Simulation summary

We ran r²SCAN+rVV10 on 6R-TaS2 in R3m and found that its unit-cell edge length a is 3.343 Å and its unit-cell edge length c is 35.99 Å. Measurements on it find a = 3.335, c = 35.85 Å (6R).
When IrNb2S6 in C2/m is calculated with r²SCAN+D3(BJ), the unit-cell edge length a is 12.17 Å, the length of lattice vector b is 3.407 Å, the unit-cell edge length c is 9.613 Å, the ρ_calc is 5.439 g cm⁻³, the mean nearest-neighbor separation is 2.408 Å and the β (conventional cell) is 119.1 deg.
When WRb2Br6 in Fm-3m is calculated with r²SCAN, the unit-cell edge length a is 10.51 Å, the ρ_calc is 4.774 g cm⁻³, the mean nearest-neighbor separation is 2.793 Å and the smallest interatomic separation is 2.529 Å. In experiments on it, a = 10.5 Å (cubic).
We ran GGA-PBEsol on Li_Fe (8-fold site) in xifengite (Fe5Si3) (10% Li) and found that its unit-cell edge length a is 6.612 Å, its unit-cell edge length c is 4.579 Å, its average nearest-neighbor distance at the 8-coordinate dopant site is 2.338 Å and its lattice volume change on a per-atom basis is -0.884 %.
When brookite TiO2 in Pbca is calculated with r²SCAN, the unit-cell edge length a is 5.151 Å, the length of lattice vector b is 9.194 Å, the unit-cell edge length c is 5.458 Å, the ρ_calc is 4.104 g cm⁻³, the mean nearest-neighbor separation is 1.889 Å and the smallest interatomic separation is 1.872 Å. As measured, it has a = 5.145, b = 9.184, c = 5.447 Å (diffraction, on the paper's own axes) and a density of 4.17 g/cm³ (brookite, given as relative density).
When In_Zr (6-fold site) in AlZr3C2 MAX phase (1 in 18) is calculated with r²SCAN, the unit-cell edge length a is 3.342 Å, the unit-cell edge length c is 19.93 Å, the average nearest-neighbor distance at the 6-coordinate dopant site is 2.467 Å and the lattice volume change on a per-atom basis is 0.411 %.
We ran r²SCAN on AlPtTa in F-43m and found that its unit-cell edge length a is 6.035 Å.
When ScTiPd6 in P4/mmm is calculated with r²SCAN, the unit-cell edge length a is 3.933 Å and the unit-cell edge length c is 7.862 Å.
When ScS3 in P21/m is calculated with r²SCAN+D3(BJ), the unit-cell edge length a is 3.510 Å, the length of lattice vector b is 3.525 Å, the unit-cell edge length c is 11.35 Å, the ρ_calc is 3.379 g cm⁻³, the mean nearest-neighbor separation is 2.548 Å and the average distance between S and its 5 nearest neighbours is 2.578 Å.
When TaAu5 in P-62m is calculated with r²SCAN, the unit-cell edge length a is 4.962 Å, the unit-cell edge length c is 4.875 Å, the ρ_calc is 18.62 g cm⁻³, the mean nearest-neighbor separation is 2.807 Å and the smallest interatomic separation is 2.750 Å.
When CuScY in I4mm is calculated with r²SCAN, the unit-cell edge length a is 3.351 Å, the unit-cell edge length c is 12.02 Å, the ρ_calc is 4.856 g cm⁻³, the mean nearest-neighbor separation is 2.843 Å and the smallest interatomic separation is 2.750 Å.
We ran r²SCAN on Li_Ta in GaTa2C MAX phase (1 in 16) and found that its unit-cell edge length a is 3.103 Å, its unit-cell edge length c is 13.56 Å, its average nearest-neighbor distance at the 3-coordinate dopant site is 2.148 Å and its lattice volume change on a per-atom basis is -0.292 %.
When SnAg2Ba5 in Fmmm is calculated with r²SCAN, the unit-cell edge length a is 12.81 Å, the length of lattice vector b is 12.81 Å and the unit-cell edge length c is 16.05 Å.
When Ga_In in In2PtCa8 in P-1 (1 in 6) is calculated with r²SCAN, the unit-cell edge length a is 5.387 Å, the length of lattice vector b is 7.199 Å, the unit-cell edge length c is 9.726 Å, the average nearest-neighbor distance at the 9-coordinate dopant site is 3.297 Å and the lattice volume change on a per-atom basis is -0.873 %.
We ran r²SCAN on Ir5Pt in Cmmm and found that its unit-cell edge length a is 3.855 Å, its length of lattice vector b is 11.61 Å, its unit-cell edge length c is 3.855 Å, its ρ_calc is 22.25 g cm⁻³, its mean nearest-neighbor separation is 2.690 Å and its smallest interatomic separation is 2.663 Å.
We ran r²SCAN on Pd_Sn in SnZnCu2S4 in I-4 (1 in 4) and found that its unit-cell edge length a is 5.422 Å, its unit-cell edge length c is 10.60 Å, its average nearest-neighbor distance at the 4-coordinate dopant site is 2.347 Å and its lattice volume change on a per-atom basis is -1.756 %.
We ran r²SCAN on NbSrB4 in Cmmm and found that its unit-cell edge length a is 3.135 Å, its length of lattice vector b is 5.428 Å, its unit-cell edge length c is 7.894 Å, its ρ_calc is 5.533 g cm⁻³, its mean nearest-neighbor separation is 2.101 Å and its average distance between Nb and its 12 nearest neighbours is 2.457 Å.
When Al_Zn in Zn2CuPd9 in P4/mmm (1 in 8) is calculated with r²SCAN, the unit-cell edge length a is 3.877 Å, the unit-cell edge length c is 11.48 Å, the average nearest-neighbor distance at the 12-coordinate dopant site is 2.724 Å and the lattice volume change on a per-atom basis is -0.006 %.
When MgSnO2 in Fmm2 is calculated with HSE, the unit-cell edge length a is 5.395 Å, the length of lattice vector b is 16.13 Å and the unit-cell edge length c is 9.307 Å.
When Ca3Ga4Al2 in C2/m is calculated with r²SCAN, the unit-cell edge length a is 10.97 Å, the length of lattice vector b is 4.389 Å, the unit-cell edge length c is 8.645 Å, the ρ_calc is 3.783 g cm⁻³, the mean nearest-neighbor separation is 2.749 Å and the β (conventional cell) is 107.1 deg.
When Sb_Se (next to 1 In) in InYSe3 in P3m1 (1 in 27) is calculated with r²SCAN+D3(BJ), the unit-cell edge length a is 4.145 Å, the unit-cell edge length c is 9.752 Å, the average nearest-neighbor distance at the doped site is 2.680 Å and the lattice volume change on a per-atom basis is 0.885 %.
When Ga_Pt (next to 8 Al, 1 Cu, 4 Ni and 1 Pt) in Al6CuNi3Pt2 in Cm (1 in 6) is calculated with r²SCAN, the unit-cell edge length a is 12.52 Å, the length of lattice vector b is 4.166 Å, the unit-cell edge length c is 7.273 Å, the average nearest-neighbor distance at the 14-coordinate dopant site is 2.755 Å and the lattice volume change on a per-atom basis is 0.305 %.
When Cd_Tl in AlTl2F5 in Cmcm (1 in 8) is calculated with HSE, the unit-cell edge length a is 9.267 Å, the length of lattice vector b is 9.236 Å, the unit-cell edge length c is 7.358 Å, the average nearest-neighbor distance at the 10-coordinate dopant site is 3.029 Å and the lattice volume change on a per-atom basis is 3.298 %.
When P substituting for As in BaMgAsF in P4/nmm (1 in 8) is calculated with r²SCAN, the unit-cell edge length a is 4.388 Å, the unit-cell edge length c is 9.596 Å, the average nearest-neighbor distance at the 4-coordinate dopant site is 2.608 Å and the lattice volume change on a per-atom basis is -0.507 %.
When P_O in Ru2SrO6 in P-31m (1 in 18) is calculated with r²SCAN, the unit-cell edge length a is 5.314 Å, the unit-cell edge length c is 5.126 Å, the average nearest-neighbor distance at the 2-coordinate dopant site is 1.928 Å and the lattice volume change on a per-atom basis is 1.367 %.
When Au_Mg in La2MgSiO6 in I4/m (1 in 4) is calculated with r²SCAN, the unit-cell edge length a is 5.383 Å, the unit-cell edge length c is 7.876 Å, the average nearest-neighbor distance at the 6-coordinate dopant site is 2.213 Å and the lattice volume change on a per-atom basis is 3.536 %.
We ran r²SCAN on ordered HgS0.125Te0.875 in Fmm2 and found that its unit-cell edge length a is 9.182 Å, its length of lattice vector b is 18.36 Å and its unit-cell edge length c is 12.97 Å.
We ran r²SCAN on FrCrSe2 in R3m and found that its unit-cell edge length a is 3.914 Å, its unit-cell edge length c is 24.65 Å, its ρ_calc is 6.594 g cm⁻³, its mean nearest-neighbor separation is 2.850 Å and its smallest interatomic separation is 2.608 Å.
We ran GGA-PBEsol on Zn_Co in CoFeMn6 in P4/mmm (1 in 4) (remark: doubtful) and found that its unit-cell edge length a is 4.941 Å, its unit-cell edge length c is 3.463 Å, its average nearest-neighbor distance at the 12-coordinate dopant site is 2.513 Å and its lattice volume change on a per-atom basis is 1.083 %.
We ran r²SCAN on Sb_Se (next to 3 Mg and 1 Zn) in Zn5MgS4Se2 in P3m1 (1 in 6) and found that its unit-cell edge length a is 3.897 Å, its unit-cell edge length c is 19.51 Å, its average nearest-neighbor distance at the 4-coordinate dopant site is 2.656 Å and its lattice volume change on a per-atom basis is 1.430 %.
We ran r²SCAN on Al3Ga3InAs7 in R3m and found that its unit-cell edge length a is 4.054 Å and its unit-cell edge length c is 69.65 Å.
When Gd_La in orthorhombic TaLaO4 (1 in 4) is calculated with GGA-PBEsol, the unit-cell edge length a is 3.882 Å, the length of lattice vector b is 14.74 Å, the unit-cell edge length c is 5.539 Å, the average nearest-neighbor distance at the 9-coordinate dopant site is 2.595 Å and the lattice volume change on a per-atom basis is -2.085 %.